Compound, Space group, Case, Method, Remark, Result, experimental value
HfZr2TiO8, P2, -, DFT (r2SCAN), -, mean electron effective mass 0.93 m_e, -
PVO4, No. 65, on the lattice of PNbO4, hybrid DFT (HSE06), "doubtful: the k-mesh, or the interpolation on it, may be too coarse", largest spin moment on one atom 1.006 μB, "unstrained PVO4 (Cmcm): ordered moment 0.8 μB (for V, 2 K, neutron powder diffraction)"
TaMoN, R3m, -, DFT-PBE, without LO-TO splitting, highest zone-center phonon frequency 602 cm-1, -
MoWSe4, -, free-standing 2D crystal, rev-vdW-DF2, -, ionization energy 5.4 eV, -
SnCdS2, P4mm, -, rSCAN, doubtful, density of states within about 0.2 eV of the Fermi level 0.067 states/eV per atom, -
CdZn3F8, C2/m, -, revPBE+D3(BJ), -, hole mass (harmonic mean over directions) 2.175 m_e, -
MnHfSr2O6, No. 123, at 15 GPa, SevenNet-l3i5 (machine-learned potential), not the ground state, volume 12 Å³/atom, -
MgAs2O6, No. 136, -, DFT-PBE, -, volume 10 Å³/atom, -
AgBr, -, "free-standing 2D crystal, on the lattice of AgI", DFT-PBE, -, electron affinity 4.4 eV, -
Zn2SeTe, No. 160, -, HSE06@PBE, -, computed smallest direct gap 1.258 eV, "ZnSe0.5Te0.5 (alloy, F-43m): band gap 2.12 eV"
AlAs, Pa-3, -, MACE-MPA-0 (machine-learned potential), -, shear modulus (Hill average) 34.56 GPa; Young's modulus (Hill average) 87.52 GPa; elastic constant C11 103.9 GPa; elastic constant C12 41.65 GPa; elastic constant C44 37.04 GPa, "AlAs (F-43m): shear modulus 44 GPa, Young's modulus 116 GPa"
Li2O, No. 224, -, hybrid DFT (HSE06), -, computed smallest direct gap 4.655 eV, -